Computed values

tetragonal HgMgS2 (P-4m2) by DFT-HSE06 -> computed VBM–CBM gap 2.1 eV
trigonal Hf36P (P-3m1), no spin by DFT-r2SCAN -> mass density 12.99 g/cm3, atomization energy per atom 6.33 eV atom⁻¹, density of states at the Fermi energy 0.617 per eV per atom
Ti10VBi5 (I422) by DFT-r2SCAN -> largest site-resolved magnetic moment 1.51 μ_B, magnetisation μ0M 0.00 T, absolute spin polarisation at the Fermi level 0.00 %, E(lowest non-FM order) − E(FM) -74 meV per magnetic atom
tetragonal CoFe6Si (P4/mmm), (100) facet by DFT-r2SCAN (remark: on the Fe3Co side of (100), nearest to Co and Fe) -> DFT-r2SCAN reaction barrier for NH3 dissociation from the adsorbed molecular precursor 1.01 eV, kinetic barrier to dissociative adsorption of NH3 gas with the r2SCAN meta-GGA 0.11 eV, r2SCAN dissociative adsorption energy of NH3 (adjacent fragments) -1.45 eV, NH3 dissociation TS energy (r2SCAN) 0.111 eV
cubic Fe7InN2 (Fm-3m), neutral missing nitrogen atom (VN) by DFT-r2SCAN -> change in net spin moment caused by a single vacancy 2.11 μ_B
orthorhombic C2Nb3 (Immm) by DFT-r2SCAN -> shear elastic modulus 134 GPa, modulus of elasticity in tension 337 GPa
CuZn2AlS4 (I-42m), (110) surface by DFT-r2SCAN -> surface energy γ 0.6 J m-2
Ba7ScW8O32 (I-4), (112) surface by DFT-r2SCAN -> surface energy γ 0.5 J m-2
rhombohedral B2GaLuO6 (R-3) by DFT-HSE06 -> computed VBM–CBM gap 6.8 eV
tetragonal Ta2Te (P4/nmm) by r²SCAN+rVV10 -> mass density 12.58 g/cm3, energy above the convex hull of competing phases 2 meV atom⁻¹, atomization energy per atom 6.65 eV atom⁻¹, density of states at the Fermi energy 0.82 per eV per atom
hexagonal AsCHf2 (P6_3/mmc) by DFT-PBEsol -> formation enthalpy -1.0 eV atom⁻¹
cubic cadmium telluride by an optimally tuned hybrid (PBE-based) -> optimally tuned αSR 32.0 %, spread of the Wannier function used for tuning 3.55 Å²
orthorhombic CrFO (Pmn2_1) by r²SCAN+U+rVV10 -> computed VBM–CBM gap 2.4 eV
tetragonal Ge6N11Y3 (P4bm), (100) facet by r²SCAN+rVV10 (remark: the crystal distorts in a learned potential) -> χ (semilocal DFT) 1.40 eV, VBM depth below vacuum (semi-local functional) 4.61 eV
monoclinic Ca2CdTe3 (Cc) by G0W0 from r²SCAN (with r²SCAN's spin-orbit coupling added) -> smallest direct bandgap in single-shot GW (G₀W₀) with spin–orbit effects 3.40 eV, computed ΔEg (direct minus fundamental, SOC-corrected G0W0) 0.00 eV
monoclinic Mg4Se5Zn (P2_1) by DFT-r2SCAN -> formation enthalpy -1.3 eV atom⁻¹
μ-Nb7Ni6, (0001) facet by BEEF-vdW, on RPBE's structures -> ΔE_ads of H* (DFT, BEEF-vdW) -0.74 eV, E_ads of OH (BEEF-vdW) -1.79 eV, BEEF-vdW adsorption energy difference E_ads(H) − E_ads(OH) 1.05 eV
monoclinic Cu2S3SiTeZn (Cm), (010) facet by DFT-r2SCAN (remark: on (010), next to Cu, S and Zn) -> r2SCAN dissociative adsorption energy of H2 (adjacent fragments) -0.07 eV
orthorhombic zirconium titanate (P2_12_12) by DFT-r2SCAN -> shear elastic modulus 82 GPa, modulus of elasticity in tension 217 GPa [observed: ZrTiO4 (alloy, Pbcn): Young's modulus = 161 GPa (impulse excitation on ceramics of several porosities)]
tetragonal Cu4Rh (I4/m), (001) facet by RPA, on RPBE's structures -> OH adsorption energy (RPA) -0.23 eV, RPA adsorption energy of O 0.38 eV, RPA adsorption energy of O relative to that of OH 0.61 eV
ZnInAsSe (R3m), neutral In vacancy by r²SCAN+rVV10 -> change in net spin moment caused by a single vacancy 0.00 μ_B
tetragonal B3Cr5 (I4/mcm), (310) facet, no spin by DFT-r2SCAN -> work function Φ 4.5 eV [observed: B3Cr5 (I4/mcm): work function = 2.72 eV (thermionic emission)]
D03 Ta3W by DFT-PBEsol -> formation enthalpy 0.0 eV atom⁻¹
NbNi2B2 (Pmmn), (110) surface by DFT-r2SCAN -> surface energy γ 2.3 J m-2